First-principles data

crystal  symmetry  system  method  remark  result  measured
rock-salt BaS  Fm-3m  -  PET-OMAD-S (machine-learned potential)  -  formation enthalpy -2.1 eV per atom  formation enthalpy = -460 kJ/mol, or -2.384 eV/atom (298 K, tabulated standard enthalpy)
AlBSb₂  No. 12  -  r²SCAN+rVV10  -  D(E) averaged from about 0.2 eV below to about 0.2 eV above EF 0.255 states/eV per atom  -
Mn₂InSb  No. 187  -  GGA-PBEsol  -  magnetic moment per atom 1.1 μ_B/atom  -
MgGePAs  No. 160  -  PBE+D3(BJ)  doubtful  mean Fermi velocity ⟨vF⟩ 3.184 10⁵ m/s  -
Bi2O2Se  I4/mmm  -  GGA-PBEsol  -  incompressibility 87 GPa  -
Ga₂AlAs₃  No. 44  -  PBE+D4  -  volume 23 Å3/atom  -
HfGeO4  C2/m  -  GGA-PBEsol  -  Debye temperature ΘD from the average sound velocity 318.1 K  -
Pb₂SSe  No. 123  -  DFT-LDA  doubtful: it includes the strain energy of another functional's geometry  relative total energy (Amm2 phase taken as zero) -39.95 meV atom⁻¹  -
SnMoS₄  No. 187  +2% biaxial strain in the (0001) plane  PBE+D3(BJ)  -  elastic strain energy 10.60 meV atom⁻¹; average in-plane normal stress (+ tensile, − compressive) 4.323 GPa  -
La₂ScAlO₆  No. 225  -  LAK  -  effective mass of electrons 0.62 m_0  -
Cu₃Al  No. 123  -3% uniaxial strain along [001]  PET-OMat-S (machine-learned potential)  -  softest optical mode frequency at q = 0 (negative if unstable) 143.9 1/cm  -
cubic Li₃Bi  No. 225  -  GGA-PBEsol  -  lattice parameter along the a axis 6.645 angstrom; ρ 5.202 g/cm^3; average nearest-neighbour interatomic distance 2.877 angstrom  a = 6.708 Å (powder, X-ray diffraction), density = 5.03 g/cm³ (cubic, X-ray)
Ru₃Pt  No. 187  -  TPSS  -  D(E) averaged from about 0.2 eV below to about 0.2 eV above EF 1.045 states/eV per atom  -
Gd₃Si₂O₈Cl  No. 15  -  PBE+U  -  magnetic moment per atom 1.5 μ_B/atom  -
WMoN₂  No. 156  +1.5% biaxial strain in the (11-20) plane  GGA-PBE  -  lattice parameter along the a axis 2.958 angstrom; c-axis lattice parameter 6.451 angstrom; ρ 10.64 g/cm^3; average nearest-neighbour interatomic distance 2.020 angstrom; min. W–1NN distance 2.008 angstrom; longest W–neighbour distance in the first coordination sphere 2.091 angstrom  -
ZnGeO₃ ilmenite  -  -  GGA-PBE  -  ρ 5.970 g/cm^3; average nearest-neighbour interatomic distance 1.926 angstrom; lattice parameter along the a axis 5.045 angstrom; c-axis lattice parameter 14.08 angstrom; average distance from the Ge site to its 6 nearest neighbors 1.932 angstrom  a = 4.957, c = 13.86 Å (ilmenite type, high-pressure phase)
AlB₅N₆  No. 189  -1.5% uniaxial strain along [1-100]  GFN1-xTB (tight binding)  doubtful  effective mass of electrons 1.21 m_0  -
V₆BC₃  No. 38  -  r2SCAN meta-GGA  -  formation enthalpy -0.6 eV per atom  -
RuIr  No. 166  -  GGA-PBEsol  -  volume 14 Å3/atom  -
half-Heusler ErAuSn  F-43m  -  WC  -  magnetic moment per atom 0.9 μ_B/atom  -
Zr₁₀AlPb₆Sn  No. 162  +1.5% uniaxial strain along [11-20]  r2SCAN meta-GGA  -  c-axis lattice parameter 5.964 angstrom; ρ 9.289 g/cm^3; average nearest-neighbour interatomic distance 2.932 angstrom; min. Pb–1NN distance 3.031 angstrom; longest Pb–neighbour distance in the first coordination sphere 3.804 angstrom; mean lateral strain ε_lat -0.352 %  -
In₅GaSb₆  No. 6  -  GGA-PBE  -  formation enthalpy -0.1 eV per atom  -
Zr₂N₂O  No. 11  -1.5% biaxial strain in the (001) plane  PET-MAD-S 1.6 (machine-learned potential)  without LO-TO splitting  highest optical phonon frequency at Γ 682 1/cm  -
Pb₂ZrTiO₆  No. 25  -  GGA-PBEsol  -  lattice parameter along the a axis 4.008 angstrom; unit-cell edge length b 7.934 angstrom; c-axis lattice parameter 4.273 angstrom; ρ 7.938 g/cm^3; average nearest-neighbour interatomic distance 2.033 angstrom; d_min(Pb–any atom) 2.469 angstrom  -